Computed values

LDA predicts that Mg8SnSi3O16 (Pm) has a calculated VBM–CBM gap of 3.49 eV.
HSE06 gives Ca3ScAu4 (P4/mmm) a calculated VBM–CBM gap of 0.00 eV.
r2SCAN predicts that Pd₂PtFe₅ (Cmmm) has a calculated VBM–CBM gap of 0.00 eV.
PBEsol predicts that Sn₃Pb₃S₂Te₄ (Pm) (under uniaxial strain of +1% in the [100] direction, other dimensions fixed) has a calculated VBM–CBM gap of 0.00 eV.
PBEsol+DMFT gives FePt3 (R-3m) a calculated VBM–CBM gap of 0.00 eV.
HSE06 gives Cd6S5Te (R3) a calculated VBM–CBM gap of 1.90 eV.
HSE06 gives CoPd₃In₂ (Cm) (same cell size and shape as CoCu₃In₂) a calculated VBM–CBM gap of 0.00 eV.
HSE06+D3(BJ) gives PbLi₄P₂ (Cmmm) a calculated VBM–CBM gap of 0.00 eV.
HSE06@PBE gives LaTlSe2 (R-3m) a calculated VBM–CBM gap of 2.22 eV.
HSE06+D3(BJ) predicts that TaMo₃Se₇Te (P3m1) has a calculated VBM–CBM gap of 0.00 eV.
HSE06 gives V2CoIrSi2 (P-4m2) a calculated VBM–CBM gap of 1.23 eV.
In experiments on Mn2AlB2 (Cmmm), the band gap is 0 eV (metallic, no gap). PBEsol gives Mn₂AlB₂ MAB phase a calculated VBM–CBM gap of 0.00 eV.
HSE06+D3 predicts that C₆H₈B₂O₄ (P-1) (+2.4% biaxial strain parallel to (010)) has a calculated VBM–CBM gap of 4.40 eV.
HSE06 gives Sn2GeZnO4 (Pm) a calculated VBM–CBM gap of 0.85 eV.
r2SCAN predicts that Cs₂KSnOF₅ (I4mm) (under uniaxial strain of -2.4% in the [110] direction, other dimensions fixed) has a calculated VBM–CBM gap of 3.70 eV.
vdW-DF-C09 predicts that BaCu₂InSe₃S (Cm) ([010] axis strained uniaxially by -4.5%) has a calculated VBM–CBM gap of 0.00 eV.
In experiments on Sr2Nb2O7 (Cmc21), the band gap is 3.9 eV (layered perovskite). HSE06 predicts that layered perovskite Sr₂Nb₂O₇ (Cmc2₁) has a calculated VBM–CBM gap of 4.17 eV.
r2SCAN predicts that CsCoC4O4 (I-4) (-0.5% biaxial strain in the (001) plane) has a calculated VBM–CBM gap of 4.06 eV.
HSE06 gives ordered Cd₀.₈Mg₀.₂S (I-4m2) a calculated VBM–CBM gap of 2.53 eV.
LDA predicts that C₁₀H₁₈ (P2₁/c) has a calculated VBM–CBM gap of 5.73 eV.
HSE06@PBE gives Sr₂NCl (R-3m) (same cell size and shape as Ca₂NCl) a calculated VBM–CBM gap of 2.58 eV.
HSE06 predicts that La4Sn2O (I4/mmm) has a calculated VBM–CBM gap of 0.00 eV.
vdW-DF2 predicts that inverse perovskite Ti₃AlN has a calculated VBM–CBM gap of 0.00 eV.
HISS+SOC gives Pt₆GaGe (I-42m) (+1.6% biaxial (001) strain at constant perpendicular cell length) a calculated VBM–CBM gap of 0.00 eV.